Computed values

With revPBE+D3, we obtain for claudetite (As2O3) (space group P21/c) a mean atomic volume of 15.4 Å3/atom. Experimentally, it has a volume of 16.56 Å³/atom (diffraction).

Calculations on tetragonal AuI (space group P4₂/ncm) with MS2 yield a mean atomic volume of 32.8 Å3/atom. In experiments on it, the volume is 32.48 Å³/atom (diffraction).

With revPBE, we obtain for monoclinic NaB₃O₅ (space group P2₁/c) a mean atomic volume of 12.1 Å3/atom. Experimentally, NaB3O5 (P21/c) has a volume of 11.12 Å³/atom (diffraction).

With optB86b-vdW, we obtain for rock-salt PbTe (space group Fm-3m) a mean atomic volume of 34.4 Å3/atom. When it is measured, the volume is 33.61 Å³/atom (298 K, diffraction).

With MS2, we obtain for BaIrO3 (space group Pm-3m) a mean atomic volume of 13.0 Å3/atom. In the lab, BaIrO3 (Pm-3m) shows a volume of 13.79 Å³/atom (diffraction).

With B3LYP, we obtain for monoclinic KZn₄(BO₃)₃ (space group P2/c) a mean atomic volume of 13.3 Å3/atom. When it is measured, the volume is 12.70 Å³/atom (diffraction).

Calculations on B1 LiBr with HSE06 hybrid DFT yield a mean atomic volume of 20.5 Å3/atom. When it is measured, the volume is 20.81 Å³/atom (diffraction).

Calculations on Cu2Sb-type Mn₂Sb with PBE+D3 yield a mean atomic volume of 15.7 Å3/atom. Experimentally, Mn2Sb (P4/nmm) has a volume of 18.17 Å³/atom (diffraction).

With vdW-DF3-opt2, we obtain for orthorhombic Ca₁₀Ge₁₆B₆O₅₁ (space group Pba2) a mean atomic volume of 11.4 Å3/atom.

With BLYP, we obtain for trigonal MnBr₂ (space group P-3m1) (remark: it relaxed far from the starting structure) a mean atomic volume of 51.8 Å3/atom.

Calculations on rhombohedral CsGeCl₃ (space group R3m) with r2SCAN meta-GGA yield a mean atomic volume of 32.4 Å3/atom.

Calculations on zinc-blende GaP (space group F-43m) with r2SCAN, at 300 K with vibrations yield a mean atomic volume of 20.4 Å3/atom. In the lab, GaP (F-43m) shows a volume of 20.24 Å³/atom (diffraction).

Calculations on perovskite RbMnF₃ (space group Pm-3m) with r2SCAN+D4 yield a mean atomic volume of 15.1 Å3/atom.

With DFT (PBE), we obtain for orthorhombic MoBr₃ (space group Pmmn) a mean atomic volume of 37.5 Å3/atom. In the lab, it shows a volume of 28.70 Å³/atom (298 K, diffraction).

Calculations on chalcopyrite CuAlTe₂ with HSEsol yield a mean atomic volume of 26.8 Å3/atom.

Calculations on orthorhombic LiClO₄ (space group Pnma) with DFT (PBEsol) yield a mean atomic volume of 12.0 Å3/atom. When LiClO4 (Pnma) is measured, the volume is 12.05 Å³/atom (diffraction).

Calculations on L12 PdCu₃ (space group Pm-3m) with HSE06+D3 yield a mean atomic volume of 12.0 Å3/atom. As measured, PdCu3 (Pm-3m) has a volume of 12.56 Å³/atom (diffraction).

Calculations on YCu (space group Pm-3m) with SCAN yield a mean atomic volume of 20.6 Å3/atom.

With DFT (PBE), we obtain for rock salt YSb a mean atomic volume of 29.9 Å3/atom. In the lab, it shows a volume of 29.28 Å³/atom (diffraction).

With HSE06+D3, we obtain for C15 TmPt₂ a mean atomic volume of 17.4 Å3/atom. Experiment gives it a volume of 17.97 Å³/atom (diffraction).

Calculations on monoclinic ZrS₃ (space group P2₁/m) with BEEF-vdW yield a mean atomic volume of 22.5 Å3/atom.

With RPBE, we obtain for corundum-type Ti2O3 (space group R-3c) a mean atomic volume of 10.8 Å3/atom. Measurements on it find a volume of 10.53 Å³/atom (diffraction).

Calculations on cubic RuSe₂ with BEEF-vdW yield a mean atomic volume of 18.4 Å3/atom. Measurements on it find a volume of 17.42 Å³/atom (diffraction).

With r2SCAN0, we obtain for pseudo-hollandite TlCr₅Se₈ a mean atomic volume of 21.8 Å3/atom. When it is measured, the volume is 20.76 Å³/atom (diffraction).